* orthorhombic intermetallic TiTaNbAl9 (Fmm2): PBEsol volume per atom 15.6 Å3/atom
* tetragonal gallium sulfide (Ga2S3) (I4_1md): HSE06 calculated band gap 3.75 eV [measured: Ga2S3 (Cc): band gap = 3.2 eV]
* tetragonal intermetallic Mg3Sc4Ti (P4/mmm): PBEsol elastic constant C33 74.64 GPa, elastic constant C44 54.39 GPa, isotropic Poisson ratio (VRH) 0.254, longitudinal acoustic velocity (polycrystalline average) 5.898 km/s, polycrystalline shear wave velocity 3.386 km/s, ΘD (elastic) 399.4 K
* rhombohedral zinc zirconium fluoride (ZnZrF6) (R-3), uniaxial [0001] strain of -1.6%: r²SCAN average ε∞ 2.118, zero-frequency electronic refractive index (directional average) 1.455, linear birefringence (e-ray index minus o-ray index) -0.003
* TiMnCoSn (F-43m), +1.5% biaxial strain in the (001) plane: LDA electronic DOS in a window of about ±0.2 eV centered on the Fermi energy 0.315 states/eV per atom, Fermi velocity averaged over the Fermi surface 1.610 10⁵ m/s, E_strain 6.395 meV per atom, mean in-plane normal stress in the tension-positive convention 5.515 GPa
* ThCr2Si2-type LaCo2P2 (I4/mmm), at p = 6 GPa: optB88-vdW electronic DOS in a window of about ±0.2 eV centered on the Fermi energy 0.705 states/eV per atom, DOS spin polarization near EF 32.82 %, largest atomic spin magnetic moment 0.488 Bohr magnetons [measured: LaCo2P2 (I4/mmm) at ambient pressure: ordered moment = 0.46 μB (single crystal, for Co, 2 K, spontaneous magnetisation per Co)]
* tetragonal zirconium titanium niobium germanide (ZrTi2NbGe2) (P4mm): PET-OMat-S (machine-learned potential) elastic constant C44 78.39 GPa, isotropic Poisson ratio (VRH) 0.312
* C15 TiCr2, uniaxial [111] strain of +0.5%: HSE06 electronic DOS in a window of about ±0.2 eV centered on the Fermi energy 0.330 states/eV per atom, E_strain 0.253 meV per atom, uniaxial stress (+ tensile, − compressive) 1.280 GPa
* trigonal YHgO6I (P312), same cell size and shape as AcHgO6I: B1WC calculated band gap 2.34 eV
* SrCaAuAg (F-43m): PBEsol electron-phonon resistivity at 300 K 14.7 uOhm cm
* AgSO3 (P21/m): HSEsol me* 0.95 m_0
* La2ZnCu (Amm2): r²SCAN+D3(BJ)-ATM+SOC electronic DOS in a window of about ±0.2 eV centered on the Fermi energy 1.046 states/eV per atom, Fermi velocity averaged over the Fermi surface 2.350 10⁵ m/s